{"formula": "rhombohedral Ba₃Mg₃AsN₂H₃", "sg": "R3", "xc": "DFT (PBEsol)", "remark": "doubtful", "harmonic average of the effective mass of holes over crystal directions [m_e]": 1.601}
{"formula": "rhombohedral PbSnO₃", "sg": "R-3", "xc": "PET-OMat-S (machine-learned potential)", "volume per atom [Å3/atom]": 18, "measured": "PbSnO3 (Fd-3m): volume 15.39 Å³/atom (diffraction)"}
{"formula": "rhombohedral Fr₄ZnAs₂", "sg": "R-3m", "xc": "HISS+SOC", "remark": "without LO-TO splitting", "highest optical phonon frequency at Γ [1/cm]": 325}
{"formula": "tetragonal Sc₂NiAl₈", "sg": "P4/mmm", "xc": "DFT-LDA", "heat of formation [eV/atom]": -0.5}